Simulation summary

Q: What does HSE give for the (010) surface plane of ZnNa2PH [P21/m, no. 11] (9.9 Å slab)?
A: The calculated band gap is 2.46 eV.

Q: What does HSE give for the (11-20) surface of Y2CuAl3 [P3m1] (6.6 Å film)?
A: The calculated band gap is 0.00 eV.

Q: What does GGA-PBEsol give for CrMo2VN4 [P3m1, no. 156]?
A: The calculated band gap is 0.00 eV.

Task: estimate the r²SCAN result for the (100) surface plane of Mo2V7 [C2/m, no. 12] (17.9 Å slab).
Answer: calculated band gap 0.00 eV

Q: What does WC give for the (10-10) surface plane of InSbTe2 [R-3m, no. 166] (3.8 Å slab)?
A: The calculated band gap is 0.00 eV.

Task: estimate the HISS result for PtRh2V [Ama2, no. 40].
Answer: calculated band gap 0.00 eV

Task: estimate the BEEF-vdW result for SrNbO3 [R-3c].
Answer: calculated band gap 0.00 eV

Q: What does HSE give for the (101) surface plane of Zn3Au2Nb [P4/mmm, no. 123] (5.5 Å slab)?
A: The calculated band gap is 0.00 eV.

Q: What does SOGGA give for the (10-10) surface of Ru2CoAl3 [P-3m1] (10.8 Å film)?
A: The calculated band gap is 0.00 eV.

Q: What does HSE give for a sheet of TlNbOBr4 [C2] (1 layer)?
A: The calculated band gap is 1.98 eV.

Task: estimate the HSE result for Zn2WTi5 [I4/mmm, no. 139].
Answer: calculated band gap 0.00 eV

Q: What does GGA-PBEsol give for the (110) surface of Co5GaAl4 [P4/mmm] (6.0 Å film)?
A: The calculated band gap is 0.00 eV.

Task: estimate the HSE12 result for Nb4Mo [I4/m].
Answer: calculated band gap 0.00 eV

Task: estimate the TM result for the (100) surface of WRu3 [I4/mmm] (9.5 Å film).
Answer: calculated band gap 0.00 eV

As measured, bulk WB2 (P63/mmc) has a band gap of 0 eV (metallic, no gap).
Q: What does HSE give for the (11-20) surface plane of WB2 [R-3m, no. 166] (7.5 Å slab)?
A: The calculated band gap is 0.00 eV.

Q: What does SOGGA give for a slab cut parallel to the (10-10) plane of AlCu5 (approximately 8 Å in thickness, {11-20}-oriented in the parent hexagonal frame, ruthenium in place of the outermost copper)?
A: The calculated band gap is 0.00 eV.

Q: What does r²SCAN give for In5TaTi6 [Cmmm, no. 65]?
A: The calculated band gap is 0.00 eV.

Q: What does DD-RSH-CAM give for Cd2HgSSe2 [P1, no. 1]?
A: The calculated band gap is 1.28 eV.

Q: What does r²SCAN give for TlTaF6 [R-3m]?
A: The calculated band gap is 5.50 eV.

Q: What does GGA-PBEsol give for the (11-20) surface plane of RuFrF6 [R-3m, no. 166] (4.1 Å slab)?
A: The calculated band gap is 1.26 eV.

Q: What does HISS give for the (001) surface plane of Pd2Ti [I4/mmm, no. 139] (8.6 Å slab)?
A: The calculated band gap is 0.00 eV.

Task: estimate the HSE result for SnGaMg4 [P4/mmm, no. 123].
Answer: calculated band gap 0.00 eV

Task: estimate the HISS result for the (010) surface plane of AgCaGe2 [P21/m, no. 11] (8.5 Å slab).
Answer: calculated band gap 0.00 eV

Task: estimate the r2SCAN+SOC result for Al4IrBa [Pmma, no. 51].
Answer: calculated band gap 0.00 eV

Task: estimate the HSE result for Ir6Hf5Mg [Immm, no. 71].
Answer: calculated band gap 0.00 eV

In experiments on bulk In2ZnSe4 (defect chalcopyrite, I-4), the band gap is 1.82 eV (photoelectric).
Task: estimate the HSE06+D3(BJ) result for an atomically thin sheet of In2ZnSe4 [P3m1, no. 156] (1L) (remark: doubtful: the run may have ended in a false, metastable or unconverged electronic or spin state).
Answer: calculated band gap 0.24 eV

Task: estimate the HSE result for the (110) surface plane of Ru5ZrSc4 [P4/mmm, no. 123] (4.5 Å slab).
Answer: calculated band gap 0.00 eV

Task: estimate the DFT-LDA result for the (100) surface plane of CoScC2 [P4/nmm, no. 129] (8.3 Å slab).
Answer: calculated band gap 0.00 eV

Q: What does HISS give for the (11-20) surface of YScCu2O4 [P-3m1] (6.7 Å film)?
A: The calculated band gap is 3.98 eV.

Q: What does BEEF-vdW give for ferberite (FeWO4) [P2/c]?
A: The calculated band gap is 0.00 eV.

Task: estimate the HISS+SOC result for the (11-20) surface of LaYCu2O4 [P-3m1] (3.7 Å film).
Answer: calculated band gap 4.26 eV

Q: What does HSE06+D3(BJ) give for Ca2Ag2Te2ICl [C2/m]?
A: The calculated band gap is 2.64 eV.